MnCo2Ga3 (No. 123), P = 12 GPa; GGA-PBEsol; atomic volume: 11.2 A^3/atom
La4SnAsTe2 (P2/m); r²SCAN+SOC; formation energy per atom: -1.67 eV per atom
GeC (No. 115); HSE06 hybrid DFT; calculated energy gap: 0.00 eV
MnGeI4 (No. 12); HSE06 hybrid DFT; magnetic moment per atom: 0.83 μB per atom
MnTaSe3 (No. 11), P = 4 GPa; rVV10; atomic volume: 19.7 A^3/atom
Al4BP5 (No. 160); r2SCAN meta-GGA; hole effective mass mh* harmonically averaged over directions: 0.352 mₑ
C14H4Br10 (P-1), at 3 GPa; r²SCAN+rVV10; calculated direct band gap: 2.777 eV
Co4AgRu5 (No. 123), +2% strain applied along the [100] axis; HSE06 hybrid DFT (remark: doubtful); magnetic moment per atom: 1.72 μB per atom
Si4H8N2S2 (C2/c), -2% biaxial strain in the (100) plane; DD-r²SCANH; calculated energy gap: 5.74 eV
NiPt (No. 38), +1% strain applied along the [001] axis; r2SCAN meta-GGA; maximum first-shell bond length around platinum: 2.836 Å; mean transverse normal strain: -0.381 %
Mn2O3 (Ia-3); PBEsol+SOC; largest single-site spin moment (m_max): 3.754 Bohr magnetons; magnitude of the largest atomic orbital magnetic moment: 0.016 Bohr magnetons [lab value: Mn2O3 (Pbca): ordered moment = 3.1 μB (for Mn, 2 K, neutron powder diffraction)]
Xe (No. 225); rev-vdW-DF2; conduction-band effective mass: 0.39 mₑ